Computed values

K3CrF7 (space group P4/mbm)
functional: PBE+U
volume: 16.7 Å³/atom

A15 Mo3Ga
functional: SevenNet-l3i5 (machine-learned potential)
volume: 15.4 Å³/atom
experiment: volume = 15.11 Å³/atom (300 K, diffraction)

Ba1 Mn6 Na2 O14 (space group C2)
functional: PBE+U
volume: 13.4 Å³/atom

ordered SrHf0.5Ti0.5O3 (space group P4/mmm), -2.4% biaxial strain in the (001) plane
functional: PET-MAD-S 1.6 (machine-learned potential)
volume: 12.5 Å³/atom

ordered Mg0.5Zn0.5O (space group P-4m2), at 15 GPa
functional: r²SCAN+D3(BJ)
volume: 10.0 Å³/atom

rocksalt PbTe (space group Fm-3m), -1% biaxial strain in the (110) plane
functional: GFN1-xTB (tight binding)
volume: 29.8 Å³/atom
experiment: unstrained PbTe (Fm-3m): volume = 33.60 Å³/atom (diffraction)

Ag2 Al1 Cu2 (space group Immm), -2.4% biaxial strain in the (100) plane
functional: r²SCAN
volume: 14.2 Å³/atom

Co2 Cu1 Pt1 (space group Cm)
functional: EAM (force field)
volume: 11.9 Å³/atom

Ga3 In1 N3 Sb1 (space group P3m1)
functional: GFN1-xTB (tight binding)
volume: 15.6 Å³/atom

zircon (ZrSiO4), -3% uniaxial strain along [110]
functional: r²SCAN
volume: 10.9 Å³/atom
experiment: unstrained ZrSiO4 (I41/amd): volume = 10.86 Å³/atom (diffraction)

SrCaTi2O6 (space group I-42m), -4.5% biaxial strain in the (001) plane
functional: PET-OMat-S (machine-learned potential)
volume: 11.2 Å³/atom

CuGeSb2Te5 (space group P3m1), -1% uniaxial strain along [1-100]
functional: rev-vdW-DF2
volume: 28.1 Å³/atom